Computed values

Task: estimate the DFT-PBEsol result for InKSiGeO6 (space group #5).
Answer: me* 0.38 m₀

Task: estimate the DFT-PBEsol result for ordered In0.25Ga0.5Al0.25Sb (space group #156).
Answer: second-order elastic constant C44 20.79 GPa, Poisson's ratio νH in the Hill approximation 0.278, Vickers hardness HV from an empirical formula 3.767 GPa, longitudinal sound velocity vl (polycrystalline) 3.922 km s⁻¹, transverse sound velocity vt of the polycrystalline aggregate 2.173 km s⁻¹ and Debye temperature from elastic constants 231.5 K

Q: What does DFT-PBEsol give for potassium peroxide (space group #187)?
A: The mean atomic volume is 18.1 A^3/atom.
Measurements on KO (Cmce) find a volume of 19.10 Å³/atom (diffraction).

Q: What does DFT-PBEsol give for Zn3Cd2HgTe6 (space group #156) (remark: without LO-TO splitting)?
A: The highest Γ-point phonon frequency is 189 1/cm.

Task: estimate the optB88-vdW result for Al3RuMn2 (space group #123).
Answer: density of states within about 0.4 eV of the Fermi energy 0.816 states/eV per atom, spin polarisation of the electronic states near the Fermi level -56.68 % and maximum local spin moment 2.192 μ_B

Task: estimate the DFT-HSE06 result for CuLaBaS3 (space group #63).
Answer: ΔHf -1.95 eV per atom

Task: estimate the DFT-HSE06 result for orthorhombic barium titanate (+1.5% shear deformation between [001] and [010]).
Answer: calculated direct gap Eg,dir 4.147 eV
As measured, unstrained BaTiO3 (P4mm) has a smallest direct gap of 3.05 eV (298 K, optical absorption).

Task: estimate the rev-vdW-DF2 result for Ag3Ge (space group #221).
Answer: density of states within about 0.2 eV of the Fermi energy 0.332 states/eV per atom and mean magnitude of the group velocity on the Fermi surface 10.13 10⁵ m/s

Q: What does SCAN give for GaCdCuS3 (space group #8) (remark: doubtful)?
A: The hole effective mass (harmonic mean over directions) is 0.362 m₀.

Q: What does vdW-DF2 give for La3YAs4 (space group Cmmm)?
A: The ΔHf is -1.58 eV per atom.

Q: What does DFT-r2SCAN give for GaTlCu2Se4 (space group #121)?
A: The mass density is 6.286 g/cc, the mean nearest-neighbor separation is 2.454 Å, the unit cell dimension a is 5.792 Å, the unit-cell edge length c is 11.29 Å and the average distance from the Tl site to its 4 nearest neighbors is 2.712 Å.

Q: What does DFT-r2SCAN give for Pd2YLa (space group #123) (lattice parameters set to LaYAg2 values)?
A: The calculated VBM–CBM gap is 0.00 eV.

Task: estimate the DFT-PBEsol result for Mn4Ca2N2AsP (space group #38) (remark: not the ground state).
Answer: bulk elastic modulus 161 GPa

Q: What does HISS give for Au2Pt (space group Immm) (on the lattice of Rh2Pt)?
A: The calculated VBM–CBM gap is 0.00 eV.

Q: What does r2SCAN+D3(BJ) give for ordered Sb2S0.5Se0.5Te2 (space group #8)?
A: The hole effective mass (harmonic mean over directions) is 0.312 m₀.

Q: What does DFT-r2SCAN give for ordered In0.25Al0.75P0.25Sb0.75 (space group #160) (lattice parameters set to GaAl3PSb3 values)?
A: The calculated direct gap Eg,dir is 0.827 eV.

Q: What does DFT-HSE06 give for zinc monoarsenide (space group #61) (-2.4% strain along the [010] axis, no transverse cell relaxation)?
A: The calculated VBM–CBM gap is 0.95 eV.
As measured, unstrained ZnAs (Pbca) has a band gap of 0.9 eV (diffuse reflectance).

Q: What does DFT-PBEsol give for AuCaSb (space group #186)?
A: The unit cell dimension a is 4.649 Å, the unit-cell edge length c is 7.611 Å, the mass density is 8.363 g/cc and the mean nearest-neighbor separation is 2.864 Å.

Q: What does DFT-r2SCAN give for ordered HfZr0.5Ti0.5N (space group #38)?
A: The density of states within about 0.4 eV of the Fermi energy is 0.426 states/eV per atom.

Q: What does DFT-PBEsol give for ordered Hg0.5Zn0.5Se0.5Te0.5 (space group #160)?
A: The ΔHf is -0.32 eV per atom.

Task: estimate the WC result for zirconium disilicide (space group #65).
Answer: mean atomic volume 16.7 A^3/atom
Experimentally, ZrSi2 (Cmcm) has a volume of 16.71 Å³/atom (diffraction).

Task: estimate the DFT (LDA) result for Sn2ZrO6 (space group #162).
Answer: second-order elastic constant C33 231.9 GPa, second-order elastic constant C44 134.5 GPa, Poisson's ratio νH in the Hill approximation 0.294, longitudinal sound velocity vl (polycrystalline) 7.214 km s⁻¹, transverse sound velocity vt of the polycrystalline aggregate 3.896 km s⁻¹ and Debye temperature from elastic constants 565.2 K

Task: estimate the PET-OMat-S (machine-learned potential) result for Ir2Si (space group #225).
Answer: lowest optical-branch frequency at the BZ center (negative for an imaginary mode) 135.9 1/cm

Task: estimate the mBJ result for ScInO3 (space group #155).
Answer: hole effective mass (harmonic mean over directions) 1.711 m₀

Task: estimate the DFT-PBEsol result for ZnRh2Ge (space group #123).
Answer: mean atomic volume 13.4 A^3/atom

Task: estimate the MACE-MPA-0 (machine-learned potential) result for Ga2PdAgTi2 (space group #187) (at 12 GPa).
Answer: lowest optical-branch frequency at the BZ center (negative for an imaginary mode) 70.59 1/cm

Task: estimate the DFT-PBEsol result for Zn2PdHf (space group #123) (remark: without LO-TO splitting).
Answer: highest Γ-point phonon frequency 196 1/cm

Task: estimate the PET-MAD-S 1.6 (machine-learned potential) result for ZnNaCs2F6 (space group #225).
Answer: mean atomic volume 16.4 A^3/atom

Task: estimate the DFT-PBEsol result for ZnHg2PbTe4 (space group #25).
Answer: ΔHf -0.17 eV per atom

Task: estimate the DFT-HSE06 result for orthorhombic CsPbBr3 (space group Pnma) (+0.8% uniaxial strain along [010]).
Answer: calculated direct gap Eg,dir 3.835 eV

Q: What does r2SCAN+SOC give for Sn3SSeTe (space group #107)?
A: The mean atomic volume is 28.8 A^3/atom.

Task: estimate the DFT-r2SCAN result for AlB2-type vanadium diboride (space group #191).
Answer: lowest optical-branch frequency at the BZ center (negative for an imaginary mode) 475.1 1/cm